Formula  Space group  Case  Method  Remark  Average volume per atom [Å^3/atom]  experimental value
PtSSe  P2/m  -  BEEF-vdW  doubtful: it relaxed to a cell whose proportions differ from the given one's by over 8%  23.1  -
lithium silver chloride (Li3AgCl4)  R3m  -  TM  -  21.0  -
wurtzite GaAs  P63mc  +1.5% biaxial strain in the (11-20) plane  PET-OMAD-S+D3(BJ) (machine-learned potential)  -  22.5  unstrained GaAs (F-43m): volume 22.59 Å³/atom (diffraction)
AgCu2PTe4  I-42m  -  DFT (PBEsol)  -  26.3  -
Hf4CO  P2/m  -  MS0  -  15.5  -
indium gallium selenide (In5GaSe6)  Cm  -  HSE06+D3(BJ)  -  27.0  -
MgHfIrGa  F-43m  -  DFT (LDA)  -  16.0  -
lanthanum platinum magnesium nitride (La2PtMgN)  P4/mmm  -  DFT (PBEsol)  -  20.8  -
Nb-Mo compound Nb5Mo  Cmmm  -  r²SCAN+rVV10  -  17.4  -
Co5Ti  Amm2  -  DFT (PBEsol)  -  10.9  -
Ti-Fe-Zn compound Ti3Fe2Zn  P4/mmm  at 2.5 GPa  DFT (LDA)  -  12.7  -
MgCd2HgSe4  Pmm2  -  rMS-RPBEl  -  29.2  -
KHO  P21  -  SevenNet-0 (machine-learned potential)  -  14.3  KHO (P21/c): volume 14.04 Å³/atom (diffraction)
La-Lu-Pt compound LaLuPt2  Amm2  -  HISS  -  23.2  -
lithium indium zirconium selenide (LiInZrSe3)  P21/m  -  r²SCAN0  -  25.4  -
geikielite (MgTiO3)  R-3  -  PET-OMAD-S (machine-learned potential)  -  10.2  volume 10.25 Å³/atom (diffraction)
strontium zinc cadmium arsenide (Sr4ZnCdAs4)  Cm  -  vdW-DF2  -  30.8  -
RhPt2Zn3  P4/mmm  -  DFT (r2SCAN)  -  13.8  -
strontium manganese arsenide (SrMnAs)  P4/nmm  -  BEEF-vdW  not the ground state  24.3  -
molybdenum mononitride  P63/mmc  -2.4% biaxial strain in the (10-10) plane  DFT (PBEsol)  -  9.5  unstrained MoN (P63mc): volume 10.01 Å³/atom (diffraction)
W-Mo-Ru-Pt compound WMoRuPt  Pmmm  -  PET-MAD-S 1.6 (machine-learned potential)  -  14.9  -
SrMgAg2Zn2  P-3m1  -  HISS  -  22.4  -
TiSi4C5  I-4  -  GFN1-xTB (tight binding)  -  11.3  -
TeSe2  C2  -1.5% biaxial strain in the (010) plane  rev-vdW-DF2  -  27.5  -